DFT results

monoclinic AgCoF₅ (#15); r²SCAN; largest site-resolved magnetic moment 2.99 μ_B; J_s 0.00 T
monoclinic Rb₂FeO₃ (#15); r²SCAN; atomic volume 16.8 Å3/atom
tetragonal MgTe (#136); r²SCAN; atomic volume 35.2 Å3/atom; vs lab value: MgTe (P63mc): volume = 33.00 Å³/atom (diffraction)
CaBeF4 (I41/a); GGA-PBE; density 3.06 g/cm3; formation energy with respect to competing phases 3 meV atom⁻¹; crystal binding energy relative to isolated atoms 5.30 eV/atom